Calculated properties

crystal	symmetry	method	remark	energy of formation [eV/atom]	experiment
Cd3AsClI2	Pm	r2SCAN	-	-0.73	-
PbLaS2F	P4/nmm	WC	doubtful: it includes the strain energy of another functional's geometry	-1.78	-
La₂Te₃	No. 167	PET-MAD-S 1.6 (machine-learned potential)	-	-1.84	La2Te3 (I-43d): formation enthalpy -187.5 kcal/mol (298 K)
Ba₂TaSnO₆	No. 225	LDA	-	-2.96	-
LaAlBr₆	No. 225	PBEsol	-	-1.54	-
VO3	R-3m	MS-PBEl	doubtful: it includes the strain energy of another functional's geometry	-1.58	-
CaCu₃Si	No. 107	r²SCAN+SOC	-	-0.22	-
TiTaPdAl₃	No. 38	vdW-DF3-opt1	-	-0.47	-
Al4Sb3Se	Pmm2	SevenNet-l3i5 (machine-learned potential)	-	-0.07	-
GeSiC₃	No. 166	HSE06	doubtful: it includes the strain energy of another functional's geometry	0.45	-
stannite Cu₂HgSnTe₄	-	r²SCAN+SOC	doubtful: it includes the strain energy of another functional's geometry	-0.19	-
Tl2HfBr6	C2/m	PET-MAD-S 1.6 (machine-learned potential)	-	-1.51	-
BaPO₃	No. 12	r2SCAN	-	-2.16	-
β-Si3N4	P63/m	PBEsol+D3	doubtful: it includes the strain energy of another functional's geometry	-1.23	formation enthalpy -828 kJ/mol (powder, 298.15 K, fluorine combustion calorimetry)
B2 AuMg	No. 221	BEEF-vdW	-	-0.58	-
LaYPt₂B₂N₂	No. 99	LDA	-	-1.32	-
NiPdAg₂O₄	No. 10	PBEsol	-	-0.44	-
Ag₂CuSiSSe₃	No. 8	r²SCAN+SOC	doubtful: it includes the strain energy of another functional's geometry	-0.31	-
Mg₂ZrTi	No. 99	OFR2	-	0.02	-
Cu2CdTiS2Se2	Fmm2	r2SCAN	-	-0.79	-
KCa₂InBr₆	No. 146	LDA	doubtful: it includes the strain energy of another functional's geometry	-1.95	-
HfTa3In8	I4/mmm	r²SCAN+SOC	-	-0.03	-
Y₂Se₃	No. 11	vdW-DF3-opt1	doubtful: it includes the strain energy of another functional's geometry	-1.91	-
TiAg₃Te₄	No. 215	LDA	doubtful: it includes the strain energy of another functional's geometry	-0.18	-
La₃YAl₄S₁₂	No. 6	r2SCAN	-	-1.87	-
K₂YBiSe₃S	No. 6	HSE06	-	-1.43	-
TaMoN₂	No. 25	HSE06	-	-0.78	-
ZnGaNO	No. 29	r2SCAN	-	-1.14	-
BaSrPd₂Ge₆	No. 38	r2SCAN	-	-0.57	-
Lu₃AgGa₂	No. 123	HSE06	-	-0.50	-
Ti₂Fe₃S₄	No. 8	PET-OMat-S (machine-learned potential)	-	-0.70	-
Sn₂SeTe	No. 59	PBEsol	-	-0.31	-